Calculated properties

formula, space group, system, lab value, theory, remark, result
Sn5C4O, R-3m, -, -, PBEsol, -, B0 135 GPa
As4N6O, Pnnm, -, -, HSE06, -, formation energy from the elements 0.50 eV atom⁻¹
In3Ga3Se4Te2, -, two-dimensional crystal, -, PBEsol+D3(BJ), doubtful, conduction band minimum below the vacuum level 4.05 eV
Mn3As, Cmcm, -, -, PBEsol, not the ground state, formation energy from the elements -0.18 eV atom⁻¹
Ba2Mg6PbSi2, Cm, -, -, PBEsol, -, average volume per atom 26.6 Å³ per atom
TiTa2WS8, P2/m, -, -, r²SCAN+D3(BJ)-ATM, -, formation energy from the elements -1.20 eV atom⁻¹
Pd4NiCuSn2, Pmmm, -, -, HSE06, -, Debye temperature ΘD from the average sound velocity 300.7 K
Ba2SnTe3, P-3m1, -, -, HSE06, -, lattice parameter a 4.826 Å; length of lattice vector c 11.84 Å; density 5.399 g/cm^3; average nearest-neighbor distance 3.381 Å
MgGeAl2In2Te8, Cm, -, -, r2SCAN, -, formation energy from the elements -0.41 eV atom⁻¹
YFe2Al2, I4/mmm, spins alternating (110) planes, -, r²SCAN-L, doubtful: it includes the strain energy of another functional's geometry, relative energy vs. the run started from ferromagnetic order -15.77 meV per Fe atom
Hf4Pt3Ag, Pm, -, -, r²SCAN+rVV10, -, formation energy from the elements -0.88 eV atom⁻¹
Ti4CdSiC2, P-6m2, lattice parameters set to Ti4InSiC2 values, -, MS1, -, density of states N(E) averaged over approximately EF ± 0.2 eV 0.400 states/eV per atom
M-YTaO4, C2/c, -, "b = 10.922 Å (powder X-ray diffraction, on the paper's own axes); YTaO4 (phase not stated): density = 7.5 g/cm³ (Nb-activated phosphor)", PBEsol, -, density 7.641 g/cm^3; average nearest-neighbor distance 1.966 Å; lattice parameter a 6.937 Å; b-axis length 10.90 Å; length of lattice vector c 5.042 Å; β angle of the conventional unit cell 130.4 degrees
CdSnZn2Te4, C2/m, -, -, HSE06, -, density of states N(E) averaged over approximately EF ± 0.2 eV 0.116 states/eV per atom
Cs3K2AgSb2, R-3m, -3.6% biaxial strain in the (10-10) plane, -, AM05, -, electron band mass 0.18 m_0
C8H12, C2/c, -, -, rVV10, doubtful, electron band mass 1.60 m_0
Ca2ZrTiN4, P4mm, -, -, LMBJ, -, mh* (harmonic average over directions) 0.710 m_0
MoPt3, P63/mmc, -, -, vdW-DF, -, density of states N(E) averaged over approximately EF ± 0.2 eV 0.803 states/eV per atom; total energy with respect to the Pmmn structure 45.44 meV atom⁻¹
NbCdI4, C2/m, -, -, LDA, -, computed E_gap 0.00 eV
PbZn2SnTe4, Pmmm, -, -, revTPSS, doubtful: it includes the strain energy of another functional's geometry, formation energy from the elements -0.16 eV atom⁻¹
C7H13Cl2N, P212121, -, "volume = 9.96 Å³/atom (293 K, diffraction)", PET-OMAD-S+D3(BJ) (machine-learned potential), -, average volume per atom 8.8 Å³ per atom
TiTaFeIr, F-43m, -, -, BLYP, -, total magnetic moment per atom 0.39 μ_B/atom
ScGeBiTe4, -, "sheet, +1.5% biaxial strain in its plane", -, LDA, -, computed E_gap 0.80 eV
manganese diboride, Pmmn, -, "MnB2 (P6/mmm): ordered moment = 2.6 μB (for Mn, 77 K)", PBEsol, -, density of states N(E) averaged over approximately EF ± 0.2 eV 0.530 states/eV per atom; DOS spin polarization near EF -8.46 %; maximum spin magnetic moment on a single atom 0.245 μ_B
ScIr2Cd, Fm-3m, -, -, MS2, -, computed E_gap 0.00 eV
tetracobalt nitride, Pm-3m, +0.75% equibiaxial strain in (001), -, AM05, -, average volume per atom 9.9 Å³ per atom
NbMoTe4, R3m, pressure: 1.5 GPa, -, r²SCAN+rVV10, -, "lattice parameter a 3.610 Å; length of lattice vector c 40.38 Å; density 7.647 g/cm^3; average nearest-neighbor distance 2.752 Å; ⟨dNN⟩ (Te site, 3-fold coordination) 2.752 Å"
PbCuTiH6, F-43m, -, -, PBEsol, -, density of states N(E) averaged over approximately EF ± 0.2 eV 0.427 states/eV per atom; DOS spin polarization near EF 63.94 %; maximum spin magnetic moment on a single atom 0.381 μ_B
Ag2CoSiTe4, I-42m, +2.4% equibiaxial strain in (001), -, mBEEF, -, maximum spin magnetic moment on a single atom 2.322 μ_B
Ag7Ni, C2/m, -, -, r2SCAN, -, formation energy from the elements 0.10 eV atom⁻¹
Rb3NiH6, Fm-3m, -, -, PBEsol, -, "density 3.403 g/cm^3; average nearest-neighbor distance 1.984 Å; lattice parameter a 8.559 Å; ⟨dNN⟩ (Ni site, 6-fold coordination) 1.567 Å"
scandium oxide, Pbca, -, "Sc2O3 (Ia-3): optical gap = 5.65 eV (polycrystal, Tauc analysis of the UV absorption edge)", mBEEF, -, computed smallest direct gap 4.638 eV